DFT results

- wurtzite zinc monosulfide in P6_3mc, No. 186, +2.25% (0001) biaxial strain: GW (G0W0 from PBE) computed E_gap 3.33 eV [expt.: unstrained ZnS (2H, P63mc): band gap 3.91 eV (2 K, gap at Gamma)]
- TiTaSi2 in R-3m, No. 166: LDA (remark: doubtful: it includes the strain energy of another functional's geometry) heat of formation -0.32 eV per atom
- KYO2 in R-3m, No. 166: WC computed E_gap 3.99 eV
- fluorite-type platinum dialuminide in Fm-3m, No. 225, under 4.5 GPa: PET-OMat-S (machine-learned potential) mean atomic volume 17.0 Å³ per atom [expt.: PtAl2 (Fm-3m) at ambient pressure: volume 17.20 Å³/atom (diffraction)]
- ScAlN2 in P-4m2: PBEsol polycrystalline shear modulus in the Voigt-Reuss-Hill approximation 58.11 GPa, Hill-averaged Young's modulus 156.4 GPa, C11 295.4 GPa, C12 66.02 GPa, C13 143.9 GPa
- rosiaite (lead metaantimonate): GLLB-SC hole eff. mass (directional harmonic avg.) 0.766 m0
- Ti2CSn MAX phase, -2% strain applied along the [0001] axis: PET-OMat-S (machine-learned potential) E_strain 5.294 meV atom⁻¹, tension-positive uniaxial stress -5.464 GPa
- Hf2ZrTiN4 in I4/mmm: rev-vdW-DF2 (remark: doubtful: it includes the strain energy of another functional's geometry) heat of formation -1.97 eV per atom